Simulation summary

According to DFT-r2SCAN, SnO2 [Pbca, #61] (+1% biaxial strain in the (001) plane) (remark: without LO-TO splitting) has a highest-frequency Γ mode without LO–TO splitting of 722 cm^-1. Experiment gives unstrained SnO2 (rutile (cassiterite), P42/mnm) a highest zone-centre phonon of 773 cm⁻¹ (Raman).
According to r²SCAN-L, Zn6STe5 [C222, #21] has a theoretical E_g^dir of 1.516 eV.
According to PET-MAD-S 1.6+D3(BJ) (machine-learned potential), ZnGa2Se2Te2 [P1, #1] has a θ_D^el of 237.0 K.
At the PET-OMat-S (machine-learned potential) level, Cu3PtGa4 [P4/mmm, #123] shows a volume of 14.3 Å3/atom.
At the RPA@r²SCAN level, full-Heusler HfPd2In shows a formation enthalpy of -0.75 eV atom⁻¹.
At the DFT-HSE06 level, β-Nb2N [P-31m, #162] shows an average DOS within approximately ±0.4 eV of the Fermi level of 0.316 states/eV per atom.
According to DFT-r2SCAN, Nb5Mo3 [P4/mmm] (at 6 GPa) (remark: without LO-TO splitting) has a highest-frequency Γ mode without LO–TO splitting of 262 cm^-1.
According to DFT-PBEsol, Hf4ZrRh [P4/mmm, #123] has a lowest ω_opt(Γ) (< 0 if imaginary) of 52.80 cm^-1, a ρ_ph(300 K) in the ab plane of 39.69 uOhm cm, a phonon-limited resistivity along the c axis at 300 K of 81.23 uOhm cm, a λ of 0.740 and an average distance an electron travels between collisions at 300 K of 2.635 nm.
According to r²SCAN+rVV10, CdGe2SeTe2 [P3m1, #156] has a formation enthalpy of -0.20 eV atom⁻¹.
At the DFT-r2SCAN level, Zn3CoN [P4/mmm, #123] (+1% uniaxial strain along [001]) shows a mean lateral strain ε_lat of -0.334 %.
According to DFT-PBEsol, CaAuCu4 [F-43m, #216] has an orientationally averaged unscreened plasma frequency of 5.117 eV, a mean ρ_0 × λ over crystal directions of 11.92 10⁻¹⁶ Ω m², a Poisson's ratio (Voigt–Reuss–Hill average) of 0.353, a v_L (polycrystal) of 4.186 km/s, a polycrystalline shear wave velocity of 1.993 km/s and a θ_D^el of 273.7 K.
At the M11-L level, ordered BiAsS0.5Te2.5 [R3m, #160] shows a theoretical band gap E_g of 0.82 eV.
According to HISS, Ca2Cu4SeS3 [Cm] has a theoretical E_g^dir of 2.771 eV.
At the DFT (LDA) level, fcc Ca [Fm-3m, #225] (+3% uniaxial strain along [111]) shows a theoretical band gap E_g of 0.00 eV. As measured, unstrained Ca (Fm-3m) has a band gap of 0 eV (a metal, no gap).
According to DFT-PBEsol, Ag2CuAsSe4 [I-4, #82] has a volume of 23.6 Å3/atom.
According to SCAN+rVV10, Y3PtZn3Si2 [P-62m, #189] (remark: doubtful: it includes the strain energy of another functional's geometry) has a formation enthalpy of -0.87 eV atom⁻¹.